DFT results

Formula & Space group & Case & experiment & Method & Volume [A^3/atom] \\
\hline
Mg$_{2}$SrSb$_{2}$ & P$\bar{3}$m1 & +2% biaxial strain parallel to (0001) & unstrained Mg2SrSb2 (P-3m1): volume = 29.96 Å³/atom (diffraction) & PET-OMat-S+D3(BJ) (machine-learned potential) & 30.2 \\